DFT results

Compound & Space group & Case & Functional & Remark & Volume [Å³ per atom] & expt. \\
\hline
GeSn2Si & Cm & - & HSE06 hybrid DFT & - & 29.5 & - \\
Ni$_2$AuCa$_2$ & Immm & - & PET-OMat-S (machine-learned potential) & - & 19.6 & - \\
WMo2O8 & P-3m1 & +1.5% biaxial strain in the (0001) plane & vdW-DF-cx & doubtful: it relaxed to a cell whose proportions differ from the given one's by over 8% & 14.1 & - \\
Rh$_3$Sc$_2$Mg$_2$ & R$\bar{3}$m & - & r2SCAN meta-GGA & - & 17.8 & - \\
H$_5$NBr$_2$ & Imm2 & - & PET-MAD-S 1.6+D3(BJ) (machine-learned potential) & - & 15.8 & - \\
L12 Ir$_3$Nb & - & - & AM05 & - & 14.6 & volume 14.72 Å³/atom (diffraction) \\
GaNi$_2$Sb & P$\bar{6}$m2 & - & PET-OMat-S (machine-learned potential) & - & 15.9 & - \\
Au$_4$MnTi & Cmmm & - & HSE06 hybrid DFT & - & 16.9 & - \\
Al$_2$Ta & P6/mmm & - & rSCAN & - & 16.0 & - \\
hexagonal FeGe & P6/mmm & -3.6% uniaxial strain along [1-100] & PET-OMat-S (machine-learned potential) & - & 14.2 & unstrained FeGe (P213): volume 12.89 Å³/atom (diffraction) \\
AlBN$_2$ & P3m1 & at 6 GPa & AM05 & - & 8.0 & - \\
PbRhTiLi & F$\bar{4}$3m & - & MS-B86bl & - & 16.1 & - \\
Al$_6$CuIr$_2$ & P$\bar{3}$m1 & - & TM & - & 16.3 & - \\
Zr2AlSiGe & Imm2 & - & PET-OMat-S (machine-learned potential) & - & 17.9 & - \\
Y$_3$PBi$_2$ & P$\bar{3}$m1 & - & r2SCAN+SOC & - & 28.2 & - \\
zincblende InSb & - & +2% uniaxial strain along [110] & HISS & - & 34.7 & unstrained InSb (F-43m): volume 33.85 Å³/atom (diffraction) \\
AgK$_2$Rb$_3$O$_2$Te & P$\bar{4}$m2 & - & HSE06 hybrid DFT & - & 33.0 & - \\
GaSc$_3$LuN$_5$ & R3m & - & DFT (PBEsol) & - & 11.2 & - \\
Ni$_6$VTiSc$_4$ & C2/m & - & BEEF-vdW & - & 15.2 & - \\
SbOCl & P4/nmm & - & rev-vdW-DF2 & - & 17.8 & SbOCl (P21/c): volume 22.66 Å³/atom (diffraction) \\
PbCdF$_6$ & R$\bar{3}$ & -1.5% biaxial strain in the (0001) plane & PET-MAD-S 1.6 (machine-learned potential) & - & 15.5 & - \\
Bi$_2$In$_2$AuAg & F222 & - & r2SCAN meta-GGA & - & 25.0 & - \\
AlCuS$_2$ & P6$_3$/mmc & - & MACE-MPA-0+D3(BJ) (machine-learned potential) & - & 18.0 & AlCuS2 (I-42d): volume 18.57 Å³/atom (diffraction) \\
BiGaNb$_6$ & Pm$\bar{3}$ & - & DFT (PBEsol) & - & 17.8 & - \\
Zn$_2$CdS$_2$Se & I$\bar{4}$m2 & at 2 GPa & Stillinger-Weber (force field) & - & 22.0 & - \\
GaAgCl$_3$Br & P1 & -2% uniaxial strain along [100] & HISS & - & 32.8 & - \\
BiCaBaH & P$\bar{6}$m2 & - & B1WC & - & 28.3 & - \\
TlMgRbF$_4$ & I4mm & - & mBEEF & - & 16.9 & - \\
ZnV$_2$Zr$_3$ & P4/mmm & - & r2SCAN meta-GGA & not the ground state; doubtful & 18.3 & - \\
BiNi$_4$Mn$_4$Sb$_3$ & P$\bar{4}$3m & - & DFT (PBEsol) & - & 16.7 & - \\
GaAgMg$_2$S$_4$ & I$\bar{4}$2m & - & PET-MAD-S 1.6 (machine-learned potential) & - & 22.1 & - \\
Cu$_2$Li$_2$SeTe & P$\bar{6}$m2 & - & PET-MAD-S 1.6 (machine-learned potential) & - & 18.7 & - \\